Relaxed structures from a DFT study of Pd on Si's site in ZrSiO4 (I41/amd)

They can include metastable forms and reference structures, such as a clean host or a free molecule. Learned potentials proposed many of the starting structures, and made any amorphous part.

A periodic cell (O64PdSi15Zr16, net moment 2 μB), relaxed in HSE06 with forces of up to 0.30 eV/Å left:
96
Lattice="6.6226 -6.6226 5.988 6.6226 6.6226 5.988 -6.6226 -6.6226 5.988" pbc="T T T"
O -1.189 -1.586 2.637
O 1.228 -1.639 2.687
Si 0 -1.638 3.747
Zr 3.346 1.635 3.783
O 3.325 -2.883 4.182
O 3.355 -0.452 4.161
O -0.012 -2.876 4.802
O -0.077 -0.459 4.864
Zr 0.001 -4.967 5.244
Si 3.31 -1.657 5.242
O 4.508 -5.046 5.62
O -4.511 -4.888 5.625
O -2.092 -4.955 5.682
O 2.09 -4.979 5.684
O 4.549 1.649 5.679
O 2.119 1.667 5.738
O 2.084 -1.642 6.303
O 4.516 -1.611 6.323
Si -3.329 -4.967 6.738
Si 3.33 -4.968 6.737
Zr -0.014 -1.671 6.723
Zr 6.602 -1.622 6.701
Zr 6.641 4.94 6.706
Si 3.347 1.661 6.775
O 6.893 -6.232 6.892
O 6.328 -3.695 6.889
O 0.001 -6.18 7.148
O -0.002 -3.755 7.148
O 6.622 0.445 7.17
O 6.626 2.869 7.169
O -3.324 -6.196 7.797
O 3.383 -6.157 7.848
O -3.384 -3.779 7.85
O 3.329 -3.739 7.797
O 3.34 0.447 7.848
O 3.364 2.887 7.835
Zr -3.309 -8.28 8.237
Zr 3.331 -8.259 8.236
Si 0.002 -4.967 8.225
Pd 6.642 -4.948 8.236
Zr 3.309 -1.654 8.235
Si 6.622 1.658 8.248
O -1.209 -8.251 8.625
O 1.232 -8.226 8.638
O -1.232 -1.708 8.638
O 1.209 -1.685 8.626
O 7.811 -1.731 8.622
O 5.394 -1.668 8.676
O -1.21 -4.969 9.303
O 1.214 -4.964 9.302
O 5.41 1.657 9.325
O 7.834 1.655 9.325
O 7.895 -5.259 9.583
O 5.358 -4.695 9.581
Si 0.006 -8.243 9.698
Si -0.006 -1.69 9.698
Si 6.623 -1.674 9.734
Zr 3.325 1.671 9.749
Zr 3.285 -4.948 9.766
Zr 9.918 1.641 9.751
O 3.334 -9.467 10.135
O 3.27 -2.859 10.148
O 9.909 -0.468 10.133
O 3.317 -7.043 10.171
O 9.928 -2.892 10.171
O 3.296 -0.428 10.17
O 0.013 -9.471 10.735
O -0.009 -0.461 10.734
O -0.006 -7.041 10.794
O 0.007 -2.891 10.796
O 6.701 -2.855 10.848
O 6.636 -0.436 10.79
Zr -0.002 -11.59 11.14
Si 3.304 -8.271 11.231
Zr 0.002 -4.965 11.229
Si 3.313 -1.654 11.23
Si 9.941 -1.663 11.23
Zr 6.623 -4.97 11.321
O 2.077 -4.96 11.665
O 4.506 -4.977 11.726
O 2.075 -8.284 12.29
O 4.5 -8.302 12.327
O 2.108 -1.697 12.313
O 4.539 -1.67 12.29
O 8.745 -1.633 12.326
O 11.17 -1.649 12.289
Zr 6.638 -1.641 12.712
Si 3.277 -4.973 12.762
O 6.617 -6.194 13.171
O 6.629 -3.74 13.17
O 3.259 -6.198 13.823
O 3.282 -3.759 13.835
Zr 3.294 -8.297 14.224
Si 6.623 -4.967 14.224
O 5.396 -4.972 15.278
O 7.849 -4.961 15.279

A periodic cell (O64PdSi15Zr16), relaxed in HSE06 with forces of up to 0.12 eV/Å left:
96
Lattice="6.6226 -6.6226 5.988 6.6226 6.6226 5.988 -6.6226 -6.6226 5.988" pbc="T T T"
O -1.205 -1.598 2.657
O 1.207 -1.592 2.662
Si -0.001 -1.633 3.749
Zr 3.346 1.652 3.792
O 3.303 -2.861 4.161
O 3.325 -0.433 4.175
O -0.002 -2.879 4.796
O -0.003 -0.468 4.879
Zr 0.001 -4.967 5.243
Si 3.314 -1.653 5.242
O -4.509 -4.965 5.618
O 4.5 -4.97 5.606
O -2.092 -4.965 5.69
O 2.088 -4.97 5.689
O 4.557 1.654 5.679
O 2.126 1.656 5.76
O 2.106 -1.664 6.324
O 4.534 -1.642 6.31
Si -3.335 -4.968 6.739
Si 3.334 -4.968 6.736
Zr 0 -1.676 6.727
Zr 6.619 -1.622 6.693
Zr 6.621 4.951 6.705
O 6.591 -3.731 6.842
Si 3.36 1.655 6.782
O 6.594 -6.177 6.863
O -0.001 -6.179 7.143
O 0.003 -3.756 7.144
O 6.625 0.446 7.176
O 6.622 2.876 7.177
O -3.37 -6.176 7.826
O 3.369 -6.172 7.828
O -3.376 -3.765 7.833
O 3.376 -3.76 7.823
O 3.369 0.434 7.846
O 3.371 2.878 7.846
Zr -3.318 -8.272 8.237
Zr 3.319 -8.271 8.236
Si 0.005 -4.968 8.222
Pd 6.658 -4.932 8.236
Zr 3.317 -1.663 8.235
Si 6.622 1.661 8.252
O -1.222 -8.221 8.627
O 1.223 -8.219 8.628
O -1.222 -1.71 8.633
O 1.222 -1.708 8.632
O 5.414 -1.715 8.647
O 7.825 -1.72 8.639
O -1.21 -4.965 9.297
O 1.222 -4.967 9.296
O 5.411 1.654 9.331
O 7.834 1.658 9.329
O 5.413 -4.997 9.61
O 7.858 -5 9.631
Si 0 -8.23 9.691
Si 0.001 -1.697 9.697
Si 6.621 -1.68 9.733
Zr 3.329 1.656 9.75
Zr 9.913 1.656 9.747
Zr 3.296 -4.969 9.767
O 3.319 -9.482 10.148
O 9.922 -0.455 10.145
O 3.303 -7.054 10.164
O 3.303 -2.88 10.161
O 9.941 -2.883 10.164
O 3.317 -0.451 10.151
O 0 -9.464 10.712
O 0.003 -0.466 10.725
O -0.001 -7.032 10.794
O 0.002 -2.894 10.8
O 6.625 -0.437 10.782
O 6.625 -2.854 10.854
Zr -0.007 -11.589 11.106
Si 3.306 -8.275 11.231
Zr 0.005 -4.962 11.229
Si 3.306 -1.661 11.231
Si 9.938 -1.661 11.23
Zr 6.624 -4.975 11.355
O 2.073 -4.965 11.661
O 4.501 -4.964 11.735
O 2.084 -8.271 12.297
O 4.512 -8.291 12.316
O 2.087 -1.664 12.3
O 11.158 -1.665 12.296
O 4.516 -1.65 12.309
O 8.73 -1.648 12.312
Zr 6.623 -1.637 12.712
Si 3.27 -4.966 12.763
O 6.623 -6.201 13.184
O 6.622 -3.732 13.181
O 3.257 -6.189 13.828
O 3.259 -3.746 13.829
Zr 3.305 -8.286 14.224
Si 6.624 -4.966 14.224
O 5.389 -4.967 15.265
O 7.857 -4.967 15.267

A periodic cell (O64PdSi15Zr16, charge +1, net moment 3 μB), relaxed in HSE06 with forces of up to 0.26 eV/Å left:
96
Lattice="6.6226 -6.6226 5.988 6.6226 6.6226 5.988 -6.6226 -6.6226 5.988" pbc="T T T"
O -1.186 -1.583 2.629
O 1.226 -1.642 2.681
Si -0.001 -1.639 3.746
Zr 3.383 1.635 3.772
O 3.326 -2.887 4.178
O 3.346 -0.449 4.16
O -0.012 -2.872 4.804
O -0.082 -0.447 4.852
Zr 0 -4.97 5.24
Si 3.31 -1.661 5.24
O 4.523 -5.053 5.628
O -4.523 -4.888 5.629
O -2.098 -4.957 5.676
O 2.098 -4.983 5.676
O 4.55 1.647 5.672
O 2.116 1.666 5.707
O 2.084 -1.645 6.302
O 4.521 -1.625 6.32
Si -3.33 -4.969 6.735
Si 3.331 -4.972 6.735
Zr -0.015 -1.675 6.729
Zr 6.605 -1.588 6.708
Zr 6.64 4.895 6.709
Si 3.338 1.659 6.762
O 6.967 -6.216 6.927
O 6.272 -3.721 6.928
O 0.002 -6.183 7.144
O -0.001 -3.757 7.144
O 6.621 0.446 7.168
O 6.626 2.86 7.168
O -3.324 -6.196 7.8
O 3.328 -3.745 7.8
O 3.334 0.444 7.834
O 3.356 2.882 7.825
O 3.387 -6.157 7.851
O -3.389 -3.784 7.852
Zr -3.301 -8.292 8.234
Zr 3.324 -8.27 8.234
Si 0.001 -4.97 8.214
Pd 6.628 -4.965 8.234
Zr 3.302 -1.649 8.234
Si 6.623 1.653 8.254
O -1.208 -8.259 8.634
O 1.23 -8.237 8.643
O -1.229 -1.704 8.643
O 1.208 -1.682 8.634
O 7.809 -1.737 8.616
O 5.398 -1.673 8.669
O -1.205 -4.972 9.3
O 1.208 -4.967 9.3
O 5.41 1.654 9.324
O 7.836 1.651 9.325
O 7.872 -5.322 9.541
O 5.377 -4.626 9.541
Si 0.007 -8.255 9.706
Si -0.006 -1.685 9.706
Si 6.624 -1.678 9.733
Zr 9.918 1.637 9.739
Zr 3.328 1.668 9.739
Zr 3.243 -4.953 9.76
O 3.334 -9.47 10.132
O 3.279 -2.868 10.148
O 9.911 -0.47 10.131
O 3.321 -7.042 10.167
O 9.926 -2.898 10.167
O 3.297 -0.431 10.166
O 0.014 -9.477 10.761
O -0.005 -7.043 10.796
O 0.006 -2.896 10.796
O 6.706 -2.871 10.839
O -0.012 -0.463 10.76
O 6.636 -0.446 10.792
Zr 0 -11.593 11.106
Si 3.304 -8.273 11.228
Zr 0.001 -4.969 11.228
Si 3.314 -1.657 11.228
Si 9.943 -1.667 11.228
Zr 6.623 -4.971 11.351
O 2.074 -4.965 11.66
O 4.508 -4.983 11.696
O 2.072 -8.289 12.289
O 4.501 -8.305 12.325
O 2.103 -1.692 12.308
O 4.54 -1.674 12.29
O 11.174 -1.65 12.289
O 8.745 -1.637 12.324
Zr 6.639 -1.643 12.717
Si 3.285 -4.977 12.75
O 6.618 -6.194 13.166
O 6.629 -3.747 13.166
O 3.267 -6.2 13.813
O 3.289 -3.762 13.822
Zr 3.3 -8.294 14.222
Si 6.623 -4.97 14.222
O 5.4 -4.975 15.278
O 7.846 -4.965 15.278

A periodic cell (O64PdSi15Zr16, charge +1, net moment 1 μB), relaxed in HSE06 with forces of up to 0.16 eV/Å left:
96
Lattice="6.6226 -6.6226 5.988 6.6226 6.6226 5.988 -6.6226 -6.6226 5.988" pbc="T T T"
O -1.201 -1.604 2.655
O 1.209 -1.617 2.661
Si 0.002 -1.639 3.751
Zr 3.38 1.65 3.76
O 3.313 -2.87 4.163
O 3.327 -0.436 4.167
O -0.003 -2.876 4.804
O -0.004 -0.452 4.861
Zr 0 -4.969 5.24
Si 3.318 -1.655 5.24
O -4.52 -4.966 5.623
O 4.53 -4.975 5.634
O -2.094 -4.966 5.677
O 2.098 -4.972 5.677
O 2.115 1.649 5.704
O 4.549 1.651 5.669
O 2.106 -1.666 6.321
O 4.539 -1.646 6.312
Si -3.331 -4.973 6.73
Si 3.332 -4.971 6.733
Zr 0 -1.677 6.728
Zr 6.626 -1.568 6.707
Zr 6.625 4.9 6.723
Si 3.339 1.652 6.759
O 6.659 -6.188 6.921
O 6.64 -3.717 6.897
O -0.004 -6.184 7.142
O 0.002 -3.756 7.143
O 6.623 0.455 7.17
O 6.62 2.865 7.172
O -3.35 -6.18 7.82
O 3.355 -6.175 7.827
O -3.369 -3.769 7.826
O 3.368 -3.765 7.825
O 3.344 0.435 7.83
O 3.343 2.871 7.826
Zr -3.312 -8.28 8.234
Zr 3.316 -8.28 8.233
Si -0.003 -4.97 8.21
Pd 6.599 -4.931 8.235
Zr 3.312 -1.659 8.234
Si 6.623 1.659 8.258
O -1.217 -8.247 8.633
O 1.221 -8.243 8.636
O -1.218 -1.69 8.643
O 1.218 -1.69 8.64
O 5.418 -1.712 8.642
O 7.827 -1.705 8.639
O -1.209 -4.966 9.296
O 1.201 -4.969 9.298
O 5.409 1.652 9.325
O 7.837 1.658 9.326
O 5.377 -5.004 9.567
O 7.847 -5.023 9.552
Si 0.001 -8.248 9.703
Si 0.001 -1.685 9.711
Si 6.624 -1.679 9.734
Zr 3.329 1.653 9.741
Zr 9.917 1.65 9.744
Zr 3.226 -4.974 9.758
O 3.319 -9.487 10.144
O 3.318 -0.452 10.149
O 9.929 -0.454 10.147
O 3.301 -7.056 10.16
O 3.3 -2.887 10.156
O 9.941 -2.888 10.158
O -0.001 -9.475 10.75
O -0.001 -7.037 10.793
O 0.002 -2.895 10.8
O 6.628 -2.88 10.83
O 0.004 -0.461 10.767
O 6.625 -0.446 10.791
Zr 0.005 -11.592 11.099
Si 3.308 -8.278 11.228
Zr -0.003 -4.963 11.228
Si 3.308 -1.665 11.228
Si 9.941 -1.666 11.228
Zr 6.624 -4.978 11.357
O 2.069 -4.968 11.662
O 4.506 -4.969 11.703
O 2.085 -8.271 12.296
O 4.516 -8.29 12.313
O 2.089 -1.673 12.301
O 4.523 -1.661 12.304
O 8.729 -1.655 12.309
O 11.162 -1.665 12.299
Zr 6.626 -1.642 12.712
Si 3.279 -4.971 12.752
O 6.622 -6.194 13.17
O 6.624 -3.746 13.168
O 3.274 -6.191 13.819
O 3.279 -3.753 13.822
Zr 3.31 -8.286 14.224
Si 6.623 -4.969 14.222
O 5.399 -4.971 15.276
O 7.847 -4.969 15.275

A periodic cell (O64PdSi15Zr16, charge +2), relaxed in DD-RSH-CAM with forces of up to 0.14 eV/Å left:
96
Lattice="6.6226 -6.6226 5.988 6.6226 6.6226 5.988 -6.6226 -6.6226 5.988" pbc="T T T"
O -1.205 -1.617 2.654
O 1.192 -1.624 2.655
Si -0.007 -1.642 3.748
Zr 3.435 1.656 3.735
O 3.307 -2.858 4.156
O 3.32 -0.435 4.161
O -0.008 -2.859 4.811
O -0.005 -0.429 4.826
Zr -0.008 -4.967 5.234
Si 3.311 -1.649 5.235
O -4.542 -4.968 5.642
O -2.114 -4.967 5.661
O 2.104 -4.966 5.659
O 4.535 -4.966 5.653
O 2.107 1.656 5.655
O 4.535 1.656 5.66
O 2.103 -1.655 6.316
O 4.526 -1.64 6.309
Si -3.332 -4.967 6.723
Si 3.318 -4.967 6.724
Zr -0.008 -1.676 6.723
Zr 6.617 -1.52 6.735
Si 3.318 1.656 6.737
Zr 6.616 4.833 6.736
O 6.628 -6.218 6.975
O 6.634 -3.713 6.975
O -0.006 -6.175 7.14
O -0.007 -3.759 7.14
O 6.614 0.47 7.164
O 6.614 2.843 7.165
O -3.354 -6.165 7.816
O 3.335 -6.166 7.817
O -3.355 -3.768 7.816
O 3.339 -3.769 7.818
O 3.317 0.45 7.811
O 3.316 2.861 7.811
Zr -3.315 -8.283 8.229
Zr 3.3 -8.283 8.23
Si -0.009 -4.967 8.197
Pd 6.607 -4.964 8.23
Zr 3.3 -1.65 8.23
Si 6.615 1.656 8.261
O -1.212 -8.265 8.647
O 1.198 -8.265 8.647
O -1.212 -1.668 8.647
O 1.199 -1.669 8.647
O 5.419 -1.695 8.641
O 7.816 -1.686 8.644
O -1.196 -4.967 9.294
O 1.176 -4.966 9.296
O 5.407 1.656 9.319
O 7.824 1.656 9.319
O 5.359 -4.976 9.486
O 7.863 -4.968 9.483
Si -0.007 -8.263 9.722
Zr 3.167 -4.967 9.726
Si -0.007 -1.67 9.722
Si 6.616 -1.669 9.736
Zr 3.326 1.656 9.734
Zr 9.905 1.656 9.733
O 3.304 -9.479 10.143
O 3.287 -7.056 10.15
O 9.943 -2.876 10.148
O 3.304 -0.455 10.143
O 9.931 -0.453 10.145
O 3.288 -2.877 10.15
O -0.007 -9.475 10.802
O -0.008 -7.046 10.797
O -0.008 -2.887 10.797
O 6.615 -2.884 10.81
O -0.007 -0.458 10.803
O 6.614 -0.453 10.799
Zr -0.005 -11.589 11.073
Si 3.298 -8.271 11.223
Zr -0.009 -4.967 11.225
Si 3.298 -1.662 11.224
Si 9.934 -1.662 11.224
Zr 6.615 -4.967 11.374
O 2.071 -4.966 11.65
O 4.501 -4.967 11.646
O 2.083 -8.262 12.297
O 4.506 -8.276 12.303
O 2.083 -1.671 12.297
O 4.506 -1.657 12.304
O 8.725 -1.657 12.303
O 11.148 -1.671 12.299
Si 3.288 -4.967 12.725
Zr 6.615 -1.635 12.711
O 6.615 -6.176 13.157
O 6.615 -3.758 13.156
O 3.291 -6.172 13.8
O 3.291 -3.761 13.8
Zr 3.308 -8.273 14.217
Si 6.615 -4.967 14.218
O 5.406 -4.967 15.28
O 7.824 -4.967 15.278

A periodic cell (O64PdSi15Zr16, charge +2), relaxed in DD-RSH-CAM with forces of up to 0.19 eV/Å left:
96
Lattice="6.6226 -6.6226 5.988 6.6226 6.6226 5.988 -6.6226 -6.6226 5.988" pbc="T T T"
O 1.165 -1.561 2.616
O -1.226 -1.643 2.661
Si -0.013 -1.633 3.731
Zr 3.417 1.677 3.78
O 3.293 -2.838 4.144
O 3.298 -0.418 4.175
O 0.007 -2.849 4.801
O 0.035 -0.423 4.819
Zr -0.008 -4.967 5.231
Si 3.315 -1.645 5.236
O -4.551 -5.009 5.652
O -2.125 -4.981 5.672
O 2.11 -4.953 5.672
O 4.536 -4.924 5.65
O 2.12 1.635 5.719
O 4.544 1.661 5.67
O 2.121 -1.667 6.328
O 4.542 -1.662 6.296
Si -3.342 -4.962 6.74
Si 3.328 -4.972 6.739
Zr 0.006 -1.683 6.72
Zr 6.638 -1.542 6.693
Zr 6.595 4.853 6.693
Si 3.337 1.644 6.764
O 6.222 -6.166 6.884
O 7.012 -3.767 6.883
O -0.009 -6.168 7.132
O -0.005 -3.765 7.131
O 6.618 0.461 7.167
O 6.613 2.851 7.167
O 3.316 -6.185 7.811
O -3.33 -3.748 7.811
O 3.364 0.433 7.831
O 3.34 2.853 7.833
O -3.411 -6.139 7.856
O 3.398 -3.795 7.855
Zr -3.33 -8.268 8.228
Zr 3.292 -8.292 8.23
Si -0.007 -4.967 8.203
Pd 6.612 -4.964 8.229
Zr 3.317 -1.666 8.23
Si 6.616 1.656 8.257
O -1.229 -8.217 8.627
O 1.189 -8.24 8.624
O 5.444 -1.75 8.604
O -1.204 -1.693 8.625
O 1.215 -1.717 8.627
O 7.835 -1.669 8.649
O -1.202 -4.964 9.294
O 1.188 -4.969 9.293
O 5.412 1.654 9.326
O 7.819 1.658 9.327
O 5.415 -5.364 9.576
O 7.815 -4.575 9.574
Si -0.019 -8.245 9.694
Si 0.005 -1.688 9.694
Si 6.621 -1.679 9.72
Zr 3.335 1.643 9.738
Zr 9.897 1.669 9.736
Zr 3.192 -4.989 9.77
O 3.314 -0.472 10.132
O 3.291 -9.493 10.155
O 3.285 -7.067 10.152
O 3.31 -2.893 10.163
O 9.946 -2.867 10.152
O 9.94 -0.441 10.156
O -0.028 -9.461 10.74
O 0.013 -0.472 10.74
O -0.002 -7.038 10.789
O -0.012 -2.894 10.788
O 6.573 -2.889 10.807
O 6.602 -0.462 10.788
Zr -0.006 -11.589 11.032
Si 3.307 -8.281 11.223
Zr -0.007 -4.965 11.226
Si 3.294 -1.667 11.224
Si 9.924 -1.653 11.224
Zr 6.615 -4.967 11.415
O 2.064 -4.972 11.658
O 4.489 -4.946 11.708
O 2.093 -8.259 12.294
O 4.519 -8.266 12.292
O 8.712 -1.668 12.292
O 11.138 -1.674 12.295
O 2.066 -1.649 12.283
O 4.488 -1.644 12.315
Zr 6.602 -1.628 12.707
Si 3.271 -4.955 12.752
O 6.621 -6.187 13.173
O 6.612 -3.747 13.173
O 3.267 -6.164 13.821
O 3.244 -3.745 13.819
Zr 3.316 -8.264 14.217
Si 6.616 -4.967 14.218
O 5.395 -4.962 15.263
O 7.836 -4.972 15.263

A periodic cell (O64PdSi15Zr16, charge +1, net moment 1 μB), relaxed in DD-RSH-CAM:
96
Lattice="6.6226 -6.6226 5.988 6.6226 6.6226 5.988 -6.6226 -6.6226 5.988" pbc="T T T"
O -1.199 -1.616 2.66
O 1.199 -1.613 2.66
Si 0 -1.644 3.751
Zr 3.398 1.649 3.766
O 3.308 -2.859 4.159
O 3.328 -0.441 4.171
O 0.001 -2.873 4.805
O -0.001 -0.466 4.863
Zr 0 -4.97 5.24
Si 3.317 -1.655 5.24
O -4.517 -4.97 5.635
O 4.512 -4.972 5.628
O -2.103 -4.969 5.675
O 2.101 -4.969 5.675
O 2.127 1.652 5.707
O 4.547 1.653 5.672
O 2.114 -1.666 6.323
O 4.531 -1.643 6.309
Si -3.327 -4.973 6.733
Si 3.327 -4.973 6.732
Zr 0 -1.68 6.73
Zr 6.622 -1.562 6.706
Zr 6.622 4.893 6.726
Si 3.341 1.652 6.761
O 6.612 -6.178 6.936
O 6.604 -3.713 6.894
O 0.001 -6.176 7.144
O 0.001 -3.764 7.145
O 6.624 0.464 7.167
O 6.624 2.86 7.172
O -3.346 -6.173 7.821
O 3.347 -6.173 7.821
O -3.365 -3.775 7.826
O 3.364 -3.774 7.824
O 3.345 0.442 7.83
O 3.345 2.861 7.83
Zr -3.311 -8.281 8.234
Zr 3.312 -8.281 8.234
Si 0.002 -4.971 8.212
Pd 6.637 -4.915 8.237
Zr 3.312 -1.66 8.235
Si 6.623 1.66 8.256
O -1.21 -8.245 8.633
O 1.211 -8.244 8.634
O -1.209 -1.686 8.645
O 1.21 -1.686 8.645
O 5.423 -1.7 8.642
O 7.821 -1.706 8.641
O -1.194 -4.967 9.3
O 1.2 -4.967 9.299
O 5.417 1.653 9.324
O 7.829 1.653 9.323
O 5.397 -5.024 9.548
O 7.862 -5.032 9.559
Si 0 -8.248 9.702
Zr 3.231 -4.974 9.749
Si 0 -1.679 9.715
Si 6.622 -1.675 9.732
Zr 3.33 1.652 9.743
Zr 9.916 1.652 9.741
O 3.314 -9.482 10.148
O 3.314 -0.46 10.149
O 9.929 -0.462 10.147
O 3.297 -7.064 10.158
O 3.299 -2.88 10.156
O 9.948 -2.88 10.157
O 0 -9.464 10.752
O 0 -7.042 10.791
O 0.001 -2.887 10.801
O 6.624 -2.874 10.82
O 0 -0.467 10.777
O 6.624 -0.455 10.794
Zr -0.002 -11.588 11.097
Si 3.306 -8.278 11.228
Zr 0.003 -4.961 11.229
Si 3.306 -1.666 11.227
Si 9.94 -1.666 11.228
Zr 6.625 -4.98 11.36
O 2.08 -4.969 11.658
O 4.5 -4.971 11.688
O 2.091 -8.267 12.297
O 4.509 -8.289 12.311
O 2.094 -1.671 12.301
O 4.512 -1.661 12.305
O 8.734 -1.661 12.305
O 11.153 -1.671 12.301
Si 3.287 -4.971 12.746
Zr 6.623 -1.643 12.711
O 6.623 -6.186 13.17
O 6.623 -3.755 13.165
O 3.281 -6.181 13.815
O 3.282 -3.761 13.816
Zr 3.31 -8.283 14.222
Si 6.624 -4.968 14.222
O 5.408 -4.97 15.276
O 7.839 -4.97 15.278

A periodic cell (O64PdSi15Zr16), relaxed in DD-RSH-CAM:
96
Lattice="6.6226 -6.6226 5.988 6.6226 6.6226 5.988 -6.6226 -6.6226 5.988" pbc="T T T"
O -1.201 -1.607 2.669
O 1.201 -1.605 2.67
Si -0.001 -1.644 3.757
Zr 3.337 1.64 3.792
O 3.305 -2.859 4.161
O 3.331 -0.448 4.176
O -0.001 -2.886 4.799
O -0.005 -0.504 4.903
Zr -0.001 -4.969 5.244
Si 3.313 -1.66 5.242
O -4.503 -4.965 5.625
O 4.491 -4.976 5.611
O -2.1 -4.965 5.688
O 2.095 -4.966 5.687
O 4.55 1.656 5.68
O 2.138 1.659 5.752
O 2.116 -1.676 6.33
O 4.526 -1.638 6.306
Si -3.333 -4.974 6.741
Si 3.33 -4.973 6.737
Zr -0.001 -1.682 6.738
Zr 6.619 -1.589 6.665
Zr 6.622 4.98 6.732
O 6.564 -3.68 6.809
Si 3.359 1.656 6.781
O 6.608 -6.119 6.938
O 0 -6.171 7.143
O 0 -3.763 7.151
O 6.624 0.473 7.165
O 6.624 2.888 7.179
O -3.347 -6.177 7.823
O 3.349 -6.175 7.821
O -3.39 -3.777 7.834
O 3.383 -3.774 7.827
O 3.363 0.44 7.845
O 3.365 2.868 7.846
Zr -3.316 -8.274 8.235
Zr 3.317 -8.273 8.235
Si 0.003 -4.97 8.225
Zr 3.318 -1.663 8.239
Si 6.622 1.675 8.248
Pd 6.665 -4.787 8.251
O -1.213 -8.214 8.612
O 1.216 -8.21 8.611
O -1.213 -1.69 8.648
O 1.212 -1.689 8.647
O 5.419 -1.702 8.64
O 7.82 -1.716 8.636
O -1.204 -4.961 9.302
O 1.213 -4.961 9.299
O 5.419 1.656 9.327
O 7.827 1.656 9.325
O 5.427 -5.1 9.591
O 7.851 -5.133 9.623
Si 0.002 -8.218 9.673
Si 0 -1.677 9.716
Si 6.621 -1.675 9.724
Zr 9.916 1.652 9.745
Zr 3.297 -4.979 9.764
Zr 3.326 1.654 9.751
O 9.923 -0.465 10.147
O 3.316 -9.48 10.15
O 3.297 -7.068 10.164
O 3.304 -2.878 10.158
O 9.942 -2.879 10.161
O 3.316 -0.461 10.153
O 0.006 -9.444 10.684
O 0 -7.028 10.78
O 0.001 -2.872 10.809
O 6.625 -2.87 10.814
O -0.001 -0.462 10.766
O 6.624 -0.453 10.786
Zr -0.008 -11.575 11.124
Si 3.307 -8.28 11.231
Zr 0.005 -4.94 11.229
Si 3.304 -1.666 11.229
Si 9.94 -1.666 11.229
Zr 6.63 -5.006 11.34
O 2.082 -4.966 11.66
O 4.493 -4.968 11.719
O 2.092 -8.266 12.294
O 4.503 -8.3 12.32
O 2.094 -1.662 12.304
O 4.511 -1.663 12.301
O 8.735 -1.662 12.302
O 11.15 -1.661 12.302
Zr 6.623 -1.646 12.701
Si 3.275 -4.969 12.758
O 6.623 -6.19 13.183
O 6.624 -3.744 13.171
O 3.266 -6.184 13.823
O 3.268 -3.757 13.825
Zr 3.303 -8.287 14.226
Si 6.625 -4.961 14.225
O 5.401 -4.969 15.272
O 7.845 -4.969 15.275

A periodic cell (O64PdSi15Zr16, charge -1, net moment 1 μB), relaxed in DD-RSH-CAM:
96
Lattice="6.6226 -6.6226 5.988 6.6226 6.6226 5.988 -6.6226 -6.6226 5.988" pbc="T T T"
O -1.224 -1.617 2.688
O 1.192 -1.612 2.652
Si -0.001 -1.645 3.743
Zr 3.217 1.665 3.753
O 3.306 -2.849 4.156
O 3.291 -0.44 4.172
O -0.002 -2.885 4.791
O 0.071 -0.505 4.886
Zr -0.007 -4.968 5.235
Si 3.316 -1.652 5.237
O -4.469 -5.046 5.584
O 4.51 -4.928 5.647
O -2.09 -4.972 5.679
O 2.099 -4.951 5.682
O 2.106 1.638 5.727
O 4.515 1.662 5.664
O 2.129 -1.698 6.336
O 4.532 -1.648 6.297
Zr 6.653 -1.628 6.636
Si -3.33 -4.973 6.727
Si 3.323 -4.984 6.743
Zr 0.008 -1.673 6.727
Zr 6.606 5.055 6.717
O 6.944 -3.637 6.8
Si 3.329 1.647 6.758
O 6.531 -6.157 6.953
O -0.01 -6.17 7.137
O -0.006 -3.763 7.143
O 6.607 0.466 7.161
O 6.605 2.892 7.169
O -3.361 -6.166 7.818
O 3.301 -6.201 7.798
O 3.428 -3.795 7.844
O -3.358 -3.75 7.782
O 3.35 0.429 7.823
O 3.329 2.857 7.831
Zr -3.338 -8.259 8.229
Zr 3.306 -8.279 8.227
Si -0.029 -4.969 8.227
Pd 6.289 -4.639 8.229
Zr 3.323 -1.674 8.23
Si 6.617 1.678 8.231
O -1.233 -8.203 8.604
O 1.197 -8.232 8.598
O 5.444 -1.781 8.614
O -1.208 -1.681 8.628
O 1.22 -1.702 8.636
O 7.85 -1.653 8.661
O -1.243 -4.956 9.289
O 1.182 -4.959 9.297
O 5.412 1.656 9.315
O 7.819 1.658 9.322
O 7.806 -4.883 9.505
Si -0.016 -8.218 9.662
O 5.286 -5.294 9.658
Si 0.001 -1.68 9.7
Si 6.632 -1.675 9.715
Zr 3.322 1.641 9.731
Zr 3.277 -5.005 9.822
Zr 9.926 1.666 9.751
O 3.248 -7.097 10.147
O 9.943 -2.858 10.141
O 3.347 -0.48 10.122
O 3.305 -9.503 10.159
O 3.296 -2.884 10.161
O 9.944 -0.441 10.167
O -0.032 -9.443 10.672
O 0.01 -0.457 10.731
O 0 -7.03 10.767
O -0.013 -2.867 10.794
O 6.577 -2.861 10.812
O 6.599 -0.451 10.775
Zr 0.034 -11.579 11.179
Si 3.315 -8.289 11.223
Zr -0.043 -4.932 11.224
Si 3.301 -1.667 11.221
Si 9.931 -1.66 11.223
Zr 6.605 -5.007 11.267
O 2.056 -4.975 11.68
O 4.469 -4.942 11.774
O 4.529 -8.279 12.288
O 2.123 -8.221 12.299
O 4.497 -1.657 12.302
O 8.712 -1.671 12.279
O 11.129 -1.672 12.306
O 2.089 -1.642 12.287
Zr 6.606 -1.655 12.695
Si 3.244 -4.958 12.784
O 6.62 -6.19 13.168
O 6.611 -3.745 13.159
O 3.258 -6.171 13.848
O 3.228 -3.741 13.842
Zr 3.304 -8.28 14.219
Si 6.611 -4.962 14.217
O 5.394 -4.962 15.275
O 7.839 -4.971 15.266
